DFT results

| compound | symmetry | system | method | remark | volume [A^3/atom] | observed |
|---|---|---|---|---|---|---|
| Pb2SnNbO6 | P4/mmm | - | PBE | - | 14.4 | - |
| MgCd2ZnO4 | Pm | +2.4% biaxial strain in the (001) plane | PBEsol | - | 14.0 | - |
| Ga2AlAs3 | P3m1 | -1.5% biaxial strain in the (0001) plane | PET-OMat-S (machine-learned potential) | - | 23.2 | - |
| 51R-SiC | R3m | - | GFN1-xTB (tight binding) | - | 11.3 | volume 10.34 Å³/atom (51-layer polytype, diffraction) |
| AlNbO4 | P2_1/c | - | PBEsol | - | 9.4 | - |
| LiHgP | F-43m | - | LDA | - | 18.1 | - |
| MgCd3Te4 | Cm | +2.4% biaxial strain in the (010) plane | PET-OMat-S (machine-learned potential) | - | 36.8 | - |
| Pb3Ge5 | P3m1 | - | PET-OMat-S (machine-learned potential) | doubtful: it relaxed to a cell whose proportions differ from the given one's by over 8% | 30.0 | - |